First-principles data

compound & space group & system & method & remark & result & experimental value \\
\hline
Ga$_{2}$Ir & P4/mmm, No. 123 & - & DFT-PBEsol & - & crystallographic density D$_{x}$ 10.69 g cm⁻³; mean distance to the closest neighbouring atom 2.561 angstrom; lattice parameter a 4.282 angstrom; cell length c 2.810 angstrom; mean distance d$_{avg}$ of the 8 nearest atoms from the Ir site 2.561 angstrom & - \\
ZrSnO$_{4}$ & Cmmm, No. 65 & - & SevenNet-l3i5 (machine-learned potential) & without LO-TO splitting & maximum zone-center phonon frequency (no LO-TO splitting) 727 cm⁻¹ & - \\
CdSn$_{2}$CuO$_{4}$ & Pmm2, No. 25 & under 6 GPa & PBE+D3(BJ) & - & average volume per atom 14.1 Å^3/atom & - \\
Ta$_{5}$NbC$_{6}$ & P$\bar{3}$m1, No. 164 & - & PET-MAD-S 1.6 (machine-learned potential) & - & average volume per atom 11.1 Å^3/atom & - \\
CdMn$_{3}$Te$_{4}$ & P$\bar{3}$m1, No. 164 & uniaxially strained by +1% along [11$\bar{2}$0] & DFT-PBE & not the ground state & net magnetization 1.61 Bohr magnetons per atom & - \\
delta-tungsten mononitride & - & - & DFT-PBE & - & E$_{form}$ -0.09 eV atom⁻¹ & formation enthalpy -24.5 kJ/mol (δ, WC-type, 298 K) \\
LaB6 & Pm-3m & - & DFT-PBEsol & - & E$_{form}$ -0.56 eV atom⁻¹ & formation enthalpy -400.4 kJ/mol (298 K, solution calorimetry in Pt) \\
In3GaPAs3 & Pmm2 & - & DFT-PBEsol & without LO-TO splitting & maximum zone-center phonon frequency (no LO-TO splitting) 311 cm⁻¹ & - \\
HfSi$_{2}$O$_{6}$ & C222, No. 21 & -2.4% (100) biaxial strain, out-of-plane dimension fixed & PBE0 & - & theoretical electronic band gap 7.40 eV & - \\
bcc chromium & - & - & DFT-PBEsol & - & elastic stiffness constant C$_{44}$ 106.0 GPa; VRH Poisson's ratio 0.296; v$_{L}$ (polycrystal) 7.734 km s⁻¹; S-wave velocity of the polycrystalline material 4.164 km s⁻¹; Debye temperature (elastic) 620.1 K & C44 100.7 GPa (bcc, 300 K), Poisson's ratio 0.21 (polycrystal, 295 K), longitudinal speed of sound 6.608 km/s (293 K), transverse speed of sound 3980 m/s, or 3.98 km/s (A2 (bcc), 323 K), Debye temperature 630 K (compiled low-temperature limit) \\
TaNb$_{2}$P$_{3}$ & P$\bar{3}$m1, No. 164 & - & DFT-PBEsol & - & density of states within about 0.2 eV of the Fermi energy 0.685 states/eV per atom & - \\
marcasite-type OsAs$_{2}$ & - & +1% biaxial strain parallel to (010) & DFT-PBEsol & - & lowest optical phonon frequency at Γ (imaginary shown as negative) 128.6 cm⁻¹ & - \\
L12 FeNi$_{3}$ & - & - & DFT (r2SCAN) & - & density of states within about 0.2 eV of the Fermi energy 0.602 states/eV per atom; avg. Fermi velocity v$_{F}$ 3.836 10⁵ m/s; spin polarisation near the Fermi level -58.76 %; isotropic shear modulus μ (Hill approximation) 104.2 GPa; VRH Young's modulus 268.4 GPa; elastic stiffness constant C$_{11}$ 298.4 GPa & C11 250.8 GPa (rectangular parallelepiped resonance) \\
α-BeCl2 & Ibam & +1.2% biaxial strain in the (001) plane & DFT (r2SCAN) & - & theoretical electronic band gap 7.20 eV & - \\
Fe$_{7}$Co & Im$\bar{3}$m, No. 229 & -1% biaxial strain parallel to (001) & DFT-PBEsol & - & density of states within about 0.2 eV of the Fermi energy 0.850 states/eV per atom; spin polarisation near the Fermi level 27.33 %; largest atomic spin magnetic moment 2.315 μ_B; E(ε) − E(0) 2.360 meV per atom; average of the two in-plane principal stresses (tension taken as positive) -3.283 GPa & - \\
Pb$_{3}$SrNb$_{2}$O$_{9}$ & P$\bar{3}$m1, No. 164 & - & r²SCAN+rVV10 & doubtful & hole effective mass (harmonic mean over directions) 0.639 m_0 & - \\
AlB$_{3}$N$_{4}$ & R3m, No. 160 & under 1.5 GPa & rVV10 & - & lattice parameter a 2.650 angstrom; cell length c 37.42 angstrom; crystallographic density D$_{x}$ 2.528 g cm⁻³; mean distance to the closest neighbouring atom 1.563 angstrom; shortest B nearest-neighbour distance 1.530 angstrom; maximum first-shell bond length around boron 1.531 angstrom & - \\
In$_{4}$BP$_{5}$ & Cm, No. 8 & - & LAK & doubtful: it includes the strain energy of another functional's geometry & E$_{form}$ -0.26 eV atom⁻¹ & - \\
Mo$_{2}$Ti$_{2}$CN$_{3}$ & R3m, No. 160 & - & DFT (r2SCAN) & - & theoretical electronic band gap 0.00 eV & - \\
Zr$_{2}$PtS$_{3}$Se$_{3}$ & - & ultrathin sheet & PBE0@PBE & - & ionisation energy 6.43 eV & - \\
BaSnCl$_{4}$ & R$\bar{3}$m, No. 166 & - & rev-vdW-DF2 & - & theoretical electronic band gap 3.63 eV & - \\
AgInAsCl & I2$_{1}$2$_{1}$2$_{1}$, No. 24 & -1% biaxial strain parallel to (001) & HSE06@PBE & - & theoretical electronic band gap 0.82 eV & - \\
Lu$_{3}$InN$_{4}$ & C2/m, No. 12 & C2/m ordering, 46% unlike pairs & PET-MAD-S 1.6 (machine-learned potential) & - & average volume per atom 13.0 Å^3/atom & - \\
ZrNF (zirconium nitride fluoride) & P$\bar{4}$3m, No. 215 & - & DFT-PBEsol & - & average volume per atom 11.7 Å^3/atom & - \\
CdHgZn$_{2}$S$_{4}$ & P1, No. 1 & P1 ordering, 54% unlike pairs & PET-OMat-S (machine-learned potential) & - & energy difference ΔE with respect to the Cm arrangement having 46% dissimilar-atom pairs -19.90 meV per atom & - \\
InAlO$_{3}$ & R32, No. 155 & - & MACE-MPA-0 (machine-learned potential) & without LO-TO splitting & maximum zone-center phonon frequency (no LO-TO splitting) 655 cm⁻¹ & - \\
Tl$_{2}$N$_{2}$O$_{3}$S$_{3}$ & Pm, No. 6 & - & RPBE & - & theoretical E$_{g}$^dir 1.015 eV & - \\
CuInSn & Cm, No. 8 & - & DFT-PBEsol & - & theoretical electronic band gap 0.00 eV & - \\
Ti$_{8}$BiO$_{7}$ & Cmmm, No. 65 & +1.2% biaxial strain parallel to (001) & DFT-PBE & - & lattice parameter a 7.947 angstrom; b-axis lattice constant 17.12 angstrom; cell length c 3.006 angstrom; crystallographic density D$_{x}$ 5.715 g cm⁻³; mean distance to the closest neighbouring atom 2.085 angstrom; shortest Ti nearest-neighbour distance 1.994 angstrom & - \\
ordered Si$_{0.5}$Sn$_{0.5}$ & Imm2, No. 44 & - & DFT-PBEsol & - & average volume per atom 26.8 Å^3/atom & - \\
tetragonal barium titanate & P4mm, No. 99 & - & hybrid DFT (HSE06) & - & theoretical E$_{g}$^dir 3.659 eV & smallest direct gap 3.13 eV (tetragonal, single crystal, 298 K, from k^2 extrapolation, optical absorption edge) \\
Hf$_{2}$Zr$_{3}$Ti$_{3}$N$_{8}$ & P2/m, No. 10 & -4.5% biaxial strain parallel to (001) & DFT-PBEsol & - & density of states within about 0.4 eV of the Fermi energy 0.315 states/eV per atom; E(ε) − E(0) 110.0 meV per atom; average of the two in-plane principal stresses (tension taken as positive) -40.83 GPa & - \\